DFT results

Crystal; Space group; System; Functional; Remark; Bulk modulus K [GPa]; lab value
wurtzite BP; P63mc; -; DFT (LDA); -; 172; BP (F-43m): bulk modulus 173 GPa
ordered In0.5Ga0.5S; #160; -; PBE+D3(BJ); -; 32; -
MgGeN2; #156; -; PET-OMat-S (machine-learned potential); -; 126; -
Sn6SSe5; C2/m; -; PET-OMat-S (machine-learned potential); -; 48; -
HfPdSi2; #51; -; SevenNet-l3i5 (machine-learned potential); -; 119; -
CaTaO3; #221; on the lattice of SrTaO3; DFT (PBEsol); -; 180; -
ThInTe; #129; on the lattice of ThBiTe; DFT (PBEsol); -; 55; -
ordered Cd0.5Zn0.5Al2O4; #8; -; SevenNet-0 (machine-learned potential); -; 166; -
MgAl2HfO6; #123; -; MACE-MPA-0 (machine-learned potential); -; 199; -
SnGe; P63mc; -; DFT (r2SCAN); -; 55; -
Au5CuSn6; #164; -; PET-OMat-S (machine-learned potential); -; 70; -
Li4AgCuBi2; R3m; -; PET-OMat-S (machine-learned potential); -; 42; -
Y2Ni2SiTe; #160; -; PET-OMat-S (machine-learned potential); -; 85; -
CuRu; #221; -; DFT (PBE); -; 215; -
PtNiCo2; C2/m; -; PET-OMat-S (machine-learned potential); -; 187; -
fcc Rb; -; -; PBE+D3(BJ); -; 3; Rb (Im-3m): bulk modulus 2.61 GPa (isothermal, diamond anvil cell XRD)
In4Te5O; #8; -; DFT (PBEsol); -; 19; -
ReNi4; I4/m; -; MACE-MPA-0 (machine-learned potential); -; 256; -
Zr8CN7; C2/m; -; PET-MAD-S 1.6 (machine-learned potential); -; 212; -
wurtzite HgTe; -; on the lattice of CdTe; PET-MAD-S 1.6+D3(BJ) (machine-learned potential); -; 45; unstrained HgTe (F-43m): bulk modulus 47.59 GPa
B20 CoSi; P213; -; PET-OMat-S (machine-learned potential); -; 218; bulk modulus 207 GPa
MgAl3; #65; -; DFT (PBEsol); -; 69; -
Na2Mn2CS; #99; -; SevenNet-l3i5 (machine-learned potential); doubtful: it relaxed to a cell whose proportions differ from the given one's by over 8%; 25; -
BaMgOS; #63; -; MACE-MPA-0 (machine-learned potential); -; 54; -